Calculated properties

| formula | symmetry | system | theory | remark | result | expt. |
|---|---|---|---|---|---|---|
| As4Ba2CoIr3 | #21 | - | DFT-PBEsol | doubtful: it relaxed to a cell whose proportions differ from the given one's by over 8% | Poisson's ratio ν_H in the Hill approximation 0.289; longitudinal sound velocity v_l (polycrystalline) 3.818 km s⁻¹; v_t (polycrystal) 2.079 km s⁻¹; Debye temperature Θ_D from the average sound velocity 253.0 K | - |
| WMo2 | Fd-3m | - | DFT-HSE06 | - | average volume per atom 16 Å3/atom | - |
| Co10GeSi | #12 | - | DFT-HSE06 | - | average volume per atom 12 Å3/atom | - |
| Te2Zr | #166 | - | r2SCAN+D3(BJ) | - | calculated density 6.141 g/cm3; mean nearest-neighbour (NN) spacing 2.901 Å; a-axis length 3.976 Å; unit-cell edge length c 61.57 Å; average of the 3 shortest interatomic distances from the Te site 2.902 Å | Te2Zr (P-3m1): density = 6.38 g/cm³ |
| AuCaGe2Pd | #119 | - | PET-OMat-S (machine-learned potential) | - | Voigt–Reuss–Hill shear modulus 22.36 GPa; Young's modulus (Voigt–Reuss–Hill average) 61.17 GPa; C11 122.1 GPa; C12 34.23 GPa; C13 65.82 GPa; C33 129.7 GPa | - |
| AgBr6Ca2Na | #146 | - | DFT-PBEsol | doubtful | hole effective mass (harmonic mean over directions) 3.301 m_e | - |
| ScSbNi2O6 | R3 | -0.5% biaxial strain in the (11-20) plane | DFT-PBEsol | not the ground state; without LO-TO splitting | highest phonon wavenumber at q = 0 (without LO–TO splitting) 668 cm-1 | unstrained ScSbNi2O6 (R3): highest zone-centre phonon = 723 cm⁻¹ (polycrystal, unpolarised Raman) |
| CoIrMo2Ru2Si6 | #42 | applied [010]–[001] shear of +1.2% | DFT-HSE06 | - | mean density of states in a window of roughly ±0.4 eV centred on E_F 0.326 states/eV per atom; elastic strain energy 0.202 meV atom⁻¹; shear stress component 0.372 GPa | - |
| InGa3Sb3As | P3m1 | - | HISS | - | computed bandgap 0.0 eV | - |
| Cu2Ru3W | #123 | - | DFT-PBEsol | - | compression modulus 254 GPa | - |
| CuGaHg2S4 | #82 | - | HISS | - | average volume per atom 22 Å3/atom | - |
| CaO2Se2W | #80 | - | TASK | - | electron effective mass m* 1.15 m_e | - |
| PbSe4Sr3 | #123 | under biaxial strain of -0.5% in the (001) plane | vdW-DF2 | - | computed minimum vertical band gap 1.458 eV | - |
| Li2O3Pt | #12 | uniaxial strain ∥ [100]: +0.75% | B3LYP | - | computed bandgap 4.0 eV | unstrained Li2O3Pt (C2/m): band gap = 2.3 eV (UV-visible reflectance) |
| La2P | #58 | - | DFT-PBEsol | - | softest optical mode frequency at q = 0 (negative if unstable) 47.24 cm-1; total EPC strength λ 0.603; mean free path of electrons at 300 K 2.205 nm | - |
| IrNiW2 | #25 | uniaxial strain ∥ [100]: +3% | HSE12s | - | mean density of states in a window of roughly ±0.2 eV centred on E_F 0.498 states/eV per atom; average Fermi velocity 5.200 10⁵ m/s; stress along the uniaxial loading direction (positive for tension) 12.67 GPa | - |